First-principles data

Q: What does PBE give for Sc5Sn3 (P63/mcm)?
A: The formation energy is -0.68 eV/atom.

Task: estimate the BEEF-vdW result for Nd3Ni13B2 (P6/mmm).
Answer: formation energy -0.37 eV/atom

Q: What does r2SCANh give for Ca2N (R-3m)?
A: The formation energy is -0.87 eV/atom.

Task: estimate the RPBE result for CdSiP2 (I-42d).
Answer: formation energy -0.22 eV/atom
In the lab, it shows a formation enthalpy of -108.8 kJ/mol.

Task: estimate the revTPSS result for Dy2O3 (Ia-3).
Answer: formation energy -3.60 eV/atom
Experimentally, it has a formation enthalpy of -1863 kJ/mol, or -3.862 eV/atom (C-type, 298.15 K).

Q: What does PBE give for topaz-OH (Al2SiO6H2) (Pnma, No. 62)?
A: The formation energy is -2.37 eV/atom.

Q: What does r2SCAN give for AlB2-type scandium diboride?
A: The formation energy is -0.90 eV/atom.
When it is measured, the formation enthalpy is -307 kJ/mol (298 K, solute-solvent drop calorimetry).

Task: estimate the B3LYP result for MnP-type palladium monogermanide (Pnma, No. 62).
Answer: formation energy -0.41 eV/atom

Q: What does r2SCAN+rVV10 give for YNiAl2 (Cmcm)?
A: The formation energy is -0.68 eV/atom.

Task: estimate the optB88-vdW result for niobium tin carbide MAX phase.
Answer: formation energy -0.45 eV/atom

Q: What does HSE06 give for YFe3 (R-3m)?
A: The formation energy is 0.04 eV/atom.

Q: What does BLYP give for zinc-blende aluminum phosphide?
A: The formation energy is -0.87 eV/atom.
Measurements on it find a formation enthalpy of -39.8 kcal/mol (298 K).

Task: estimate the LDA result for tetragonal thallium monoselenide.
Answer: formation energy -0.23 eV/atom
Experimentally, it has a formation enthalpy of -14.65 kcal/mol (298 K).

Task: estimate the r2SCAN+D3 result for cubic rubidium hexaiodotellurate.
Answer: formation energy -0.88 eV/atom

Q: What does PBEsol give for rock-salt YS (Fm-3m)?
A: The formation energy is -2.15 eV/atom.

Task: estimate the MACE-MPA-0 (a learned potential that was trained on PBE), at its own relaxed structure and not DFT's result for the Lu-Co compound LuCo3 (R-3m, No. 166).
Answer: formation energy -0.24 eV/atom

Q: What does HSE06 give for CsTa3O12Se2 (P-3m1, No. 164)?
A: The formation energy is -2.19 eV/atom.

Task: estimate the r2SCAN result for marcasite-type ruthenium diantimonide.
Answer: formation energy -0.29 eV/atom
When it is measured, the formation enthalpy is -50.4 kJ/mol (give or take 0.016, by direct synthesis calorimetry).

Task: estimate the revPBE result for GdRh2Si2 (gadolinium rhodium silicide) (I4/mmm, No. 139).
Answer: formation energy -1.09 eV/atom

Q: What does vdW-DF3-opt2 give for Bi2Cs3I6Cl3 (P-3m1, No. 164)?
A: The formation energy is -1.20 eV/atom.

Task: estimate the PBE result for FeAl (iron monoaluminide) (Pm-3m, No. 221).
Answer: formation energy -0.32 eV/atom
As measured, FeAl (Pm-3m) has a formation enthalpy of -12.2 kcal/mol (B2).

Task: estimate the HSE06 result for rock-salt rubidium bromide.
Answer: formation energy -1.90 eV/atom
When RbBr (Fm-3m) is measured, the formation enthalpy is -394.59 kJ/mol (298 K).

Task: estimate the PBE0 result for CeRhIn5 (P4/mmm).
Answer: formation energy -0.67 eV/atom

Q: What does PBE+D3 give for EuIn2As2 (europium indium arsenide) (P63/mmc, No. 194)?
A: The formation energy is -0.60 eV/atom.